Simulation summary

- CsCl-type TlI in Pm-3m: vdW-DF3-opt2 volume per atom 36.7 Å³ per atom [experiment: volume 36.99 Å³/atom (diffraction)]
- wurtz-stannite CdLi2GeS4: PBE0 volume per atom 21.3 Å³ per atom [experiment: volume 21.10 Å³/atom (296 K, diffraction)]